First-principles data

We ran HSEsol on tetragonal scheelite BVO in I41/a, no. 88 and found that its computed band gap is 3.29 eV.
We ran r2SCANh on perovskite samarium scandate (remark: 4f levels left out) and found that its computed band gap is 5.95 eV. When SmScO3 (Pnma) is measured, the optical gap is 5.55 eV (from extrapolating the direct absorption edge, at an unstated temperature, by spectroscopic ellipsometry, on a film).